Simulation summary

- Co2Ni3Si10 (C2/m), +2% biaxial strain in the (001) plane: PET-OMat-S (machine-learned potential) atomic volume 13 A^3/atom
- B1 CsF: r2SCAN+rVV10 calculated density 4.793 g/cm3, average nearest-neighbour interatomic distance 2.974 Å, lattice parameter a 5.949 Å, ⟨d⟩ from the Cs site to its 6 NNs 2.974 Å [experiment: density 4.64 g/cm³ (single crystal), a = 6.01 Å (cF8)]
- trigonal P2Pd3S8 (P-3m1), +3% [1-100] uniaxial strain: PBE+D3(BJ) lattice parameter a 6.934 Å, c-axis length 7.189 Å, calculated density 3.602 g/cm3, average nearest-neighbour interatomic distance 2.112 Å, distance from phosphorus to the closest atom in its first coordination shell 1.915 Å, largest P–ligand distance in the first coordination shell 2.126 Å [experiment: unstrained P2Pd3S8 (P-3m1): a = 6.836, c = 7.239 Å (diffraction)]
- cubic Co3Ru (Pm-3m): MACE-MPA-0 (machine-learned potential) atomic volume 12 A^3/atom
- diamond cubic Si (Fd-3m): HSE06 hybrid DFT computed band gap 1.2 eV [experiment: band gap 1.1 eV (bulk)]
- cubic AlLuNiRe (F-43m): r2SCAN meta-GGA density of states within about 0.2 eV of the Fermi energy 0.754 states/eV per atom
- rhombohedral AgAl (R-3m), under biaxial strain of +2.4% in the (0001) plane, other dimensions fixed: DFT-LDA computed band gap 0.0 eV
- rhombohedral GaN2Sc (R-3m), keeping the InGaN2 lattice: GGA-PBE computed minimum direct band gap 2.166 eV
- tetragonal Al2O3 (P-4m2): AM05+U atomic volume 10 A^3/atom [experiment: Al2O3 (R-3c): volume 8.47 Å³/atom (diffraction)]
- trigonal CCrHfN (P3m1), keeping the HfMoCN lattice: GGA-PBEsol (remark: doubtful) density of states within about 0.2 eV of the Fermi energy 0.486 states/eV per atom, average band velocity magnitude at E_F 2.815 10⁵ m/s
- monoclinic Mn2STe (Pm), +1.5% [100] uniaxial strain: r2SCAN+rVV10 (remark: doubtful) hole effective mass m_h* harmonically averaged over directions 0.698 mₑ
- wurtzite AlN (P63mc), -1.6% [11-20] uniaxial strain: PBE+D3(BJ) hole effective mass m_h* harmonically averaged over directions 0.631 mₑ, strain energy per atom 2.646 meV atom⁻¹, σ (uniaxial, tension positive) -5.144 GPa
- hexagonal FeSi (P6/mmm): revPBE (remark: doubtful: it includes the strain energy of another functional's geometry) ΔE relative to P213 188.3 meV atom⁻¹
- trigonal Cl6GaLiPt (P-31c): GGA-PBEsol (remark: doubtful: a missing or small moment may come from starting with too little spin, or none) density of states within about 0.4 eV of the Fermi energy 0.433 states/eV per atom
- monoclinic Mo4S5Se3 (Cm): GFN1-xTB (tight binding) (remark: doubtful: it relaxed to a cell whose proportions differ from the given one's by over 8%) computed band gap 0.9 eV
- rhombohedral C5MoZr4 (R-3m): r2SCAN meta-GGA density of states within about 0.2 eV of the Fermi energy 0.216 states/eV per atom
- tetragonal perovskite BaO3Ti, -3% equibiaxial strain in (100): rigid-ion Morse (force field) (remark: doubtful) lowest zone-center optical phonon frequency (negative if imaginary) 191.2 cm⁻¹
- monoclinic Co2NiPtSi4 (Pm): GGA-PBE density of states within about 0.2 eV of the Fermi energy 0.235 states/eV per atom
- orthorhombic Co2TiV (Pmm2), +1.2% equibiaxial strain in (001): GGA-PBE largest Ti–ligand distance in the first coordination shell 3.182 Å, strain perpendicular to the (001) plane -1.339 %
- GaAlAsSb (Pmm2): HSE06@PBE (remark: doubtful: the step to a band edge, which was taken from another method's bands, may not hold here) computed minimum direct band gap 0.910 eV
- LiNbO3-type MnO3Ti, at 2.5 GPa: GGA-PBEsol maximum atom-resolved spin moment 4.315 μB [experiment: MnO3Ti (R3c) at ambient pressure: ordered moment 3.9 μB (for Mn, 2 K, neutron diffraction)]
- cubic F6KMoTl2 (Fm-3m): DFT-LDA maximum atom-resolved spin moment 2.389 μB
- rhombohedral PbS2Sn (R3m): GGA-PBE (remark: doubtful: it includes the strain energy of another functional's geometry) formation energy from the elements -0.3 eV/atom
- tetragonal Co2RhTa (P4/mmm): GGA-PBE density of states within about 0.2 eV of the Fermi energy 0.803 states/eV per atom, average band velocity magnitude at E_F 3.193 10⁵ m/s